Calculated properties

Crystal  Symmetry  System  Theory  Volume [Å³ per atom]  observed
InGaSe2  P63mc  -1.5% biaxial strain in the (0001) plane  PBE+D3(BJ)  26.2  -
ordered Zr0.25Ti0.75O2  P2/m  -  GFN1-xTB (tight binding)  9.9  -
Sb (antimony)  P4/mmm  -  WC  28.7  Sb (R-3m): volume = 30.14 Å³/atom (diffraction)
Al2BiLaO6  R32  biaxial ε∥ = +2%, (0001) plane  MACE-MPA-0 (machine-learned potential)  11.5  -
AuBi  P4/mmm  -  PET-OMat-S (machine-learned potential)  24.1  -
Nb2O5 (niobium pentoxide)  P2/m  [010] axis strained uniaxially by -1%  PET-OMat-S (machine-learned potential)  14.3  unstrained Nb2O5 (C2/c): volume = 11.91 Å³/atom (diffraction)
Bi (bismuth)  Fm-3m  -  r²SCAN  31.4  Bi (R-3m): volume = 35.07 Å³/atom (78 K, diffraction)
Mo7Ag  Im-3m  -  PBEsol  15.4  -
3R-calcium disilicide  R-3m  R-3m (form 1) before relaxation  PBEsol  21.9  CaSi2 (P-3m1): volume = 22.25 Å³/atom (diffraction)
hexagonal SnNi3  -  -  PBE  13.2  volume = 12.89 Å³/atom (diffraction)
LiGaSn2O6  R3  -  PBE  11.4  -
ordered Sn0.125Si0.875  Cm  -  PBEsol  21.6  -
NbTa2C3  Immm  -  PBEsol  11.0  -
VNa3As2Cl2  Fmm2  at p = 1 GPa  vdW-DF-cx  23.4  -
simple cubic tin  -  -  PBE  29.2  Sn (I41/amd): volume = 27.05 Å³/atom (diffraction)
InScPI  P4mm  -  LDA  28.6  -
3C-silicon carbide  -  biaxial ε∥ = +3%, (001) plane  PBEsol  10.7  unstrained SiC (F-43m): volume = 10.35 Å³/atom (diffraction)
GaAuHf  P-6m2  biaxial ε∥ = +1.5%, (0001) plane  PBE  18.6  -
MgCu2-type Al2Sc  -  -  PBEsol  17.8  -
InB3N4  Imm2  -  PET-OMat-S+D3(BJ) (machine-learned potential)  11.6  -
SnAgNi2  Fm-3m  -  PBEsol  14.1  -
SnGaPbH  P3m1  -  r²SCAN  21.3  -
TlO4Cl  F-43m  -  LDA  16.6  volume = 18.36 Å³/atom (diffraction)
InGaAl2N4  P-42m  +1% uniaxial strain along [100]  PBE  12.2  -
Pa3Sb4  I-43d  +0.5% uniaxial strain along [110]  MACE-MPA-0 (machine-learned potential)  27.0  -
Sn2LaKO6  P4/mmm  biaxial ε∥ = +2.4%, (001) plane  PBEsol  13.8  -
HfZrTiSiO8  I-4m2  -1% biaxial strain in the (110) plane  PBE  11.7  -
Zn3Be2SeTe4  Imm2  -  revPBE+D3  24.5  -
β-Zr2N2S  -  at p = 3 GPa  PBEsol  14.0  Zr2N2S (P63/mmc) at ambient pressure: volume = 14.47 Å³/atom (diffraction)
CuCoFe2  I4/mmm  -  PBEsol  11.0  -
Zr2SrBaO6  Fm-3m  -  PBEsol  14.4  -
Ga5N2P2As  R3m  [0001] axis strained uniaxially by +1%  PBE  17.8  -